{"compound": "ordered Si0.125Ge0.875", "space_group": "P-43m", "method": "GFN1-xTB (tight binding)", "volume [Å³/atom]": 24.0}
{"compound": "ordered Ga0.4Al0.6P0.2Sb0.8", "space_group": "R3m", "method": "DFT (PBEsol)", "volume [Å³/atom]": 27.1}
{"compound": "spinel MgGa2O4", "space_group": "Fd-3m", "method": "PBE+D3(BJ)", "volume [Å³/atom]": 10.7}
{"compound": "In2AlGaPAs3", "space_group": "Pmm2", "method": "PET-OMat-S (machine-learned potential)", "volume [Å³/atom]": 25.7}
{"compound": "spinel MgRh2O4", "method": "SevenNet-0 (machine-learned potential)", "volume [Å³/atom]": 11.6, "experiment": "volume = 11.08 Å³/atom (diffraction)"}
{"compound": "ordered LaRu3Si1.5Ge0.5", "space_group": "P-6m2", "method": "DFT (PBEsol)", "volume [Å³/atom]": 16.6}
{"compound": "omega-Ti", "method": "MACE-MPA-0 (machine-learned potential)", "volume [Å³/atom]": 17.0, "experiment": "Ti (P63/mmc): volume = 17.66 Å³/atom (diffraction)"}
{"compound": "LiInNb2N4", "space_group": "F222", "method": "DFT (PBEsol)", "volume [Å³/atom]": 10.5}
{"compound": "ullmannite-type PdSbTe", "method": "PET-OMat-S (machine-learned potential)", "volume [Å³/atom]": 24.4, "experiment": "volume = 23.27 Å³/atom (diffraction)"}
{"compound": "half-Heusler YNiBi", "space_group": "F-43m", "method": "r2SCAN meta-GGA", "volume [Å³/atom]": 22.4}
{"compound": "α-quartz SiO2", "space_group": "P3221", "method": "rigid-ion Morse (force field)", "volume [Å³/atom]": 12.7, "experiment": "volume = 12.58 Å³/atom (298 K, diffraction)"}
{"compound": "ordered In0.5Al0.25Ga0.25N", "space_group": "Pm", "method": "CHGNet 0.3.0 (machine-learned potential)", "volume [Å³/atom]": 13.4}
{"compound": "Tl3TaSe4", "space_group": "I-43m", "method": "DFT (PBE)", "volume [Å³/atom]": 32.8}
{"compound": "PtNiSi2", "space_group": "Pmn21", "method": "DFT (PBEsol)", "volume [Å³/atom]": 13.4}
{"compound": "ordered GaSb0.8As0.2", "space_group": "Cm", "method": "PET-MAD-S 1.6 (machine-learned potential)", "volume [Å³/atom]": 27.7}
{"compound": "ε-InSe", "method": "PBE+D3(BJ)", "volume [Å³/atom]": 29.3}